{"compound": "VNbC", "space_group": "I-4m2", "method": "DFT-LDA", "V/N [Å³/atom]": 12.5}
{"compound": "lithium oxide (Li2O)", "space_group": "Fm-3m", "measured": "volume = 8.19 Å³/atom (diffraction)", "method": "PET-MAD-S 1.6+D3(BJ) (machine-learned potential)", "V/N [Å³/atom]": 7.7}
{"compound": "AlPN2", "space_group": "P-4m2", "method": "PBE+D3(BJ)", "V/N [Å³/atom]": 10.8}
{"compound": "rock-salt cesium fluoride", "space_group": "Fm-3m", "system": "at 4 GPa", "measured": "CsF (Fm-3m) at ambient pressure: volume = 27.11 Å³/atom (diffraction)", "method": "DFT (PBEsol)", "V/N [Å³/atom]": 23.6}